Computed values

At the DFT-PBEsol level, Al$_2$As$_3$Ga (Cmc2$_1$) shows a CBM effective mass of 0.18 m0.
According to optB86b-vdW, LiNiO$_2$ (P2$_1$/c) (remark: doubtful: it includes the strain energy of another functional's geometry) has a formation energy per atom of -1.48 eV/atom. Experimentally, LiNiO2 (R-3m) has a formation enthalpy of -593.2 kJ/mol (powder, 298 K, high-temperature oxide melt drop solution calorimetry).
According to SCAN+rVV10, Au2Te2Se (C2/m) has a formation energy per atom of -0.08 eV/atom.
According to DFT-r2SCAN, famatinite Cu$_3$S$_4$Sb (I$\bar{4}$2m) (ε$_{biax}$ = +1.6% in the (100) plane) has an electronic DOS in a window of about ±0.2 eV centered on the Fermi energy of 0.158 states/eV per atom, a strain energy of 2.506 meV atom⁻¹ and a mean biaxial stress (tension positive) of 1.282 GPa.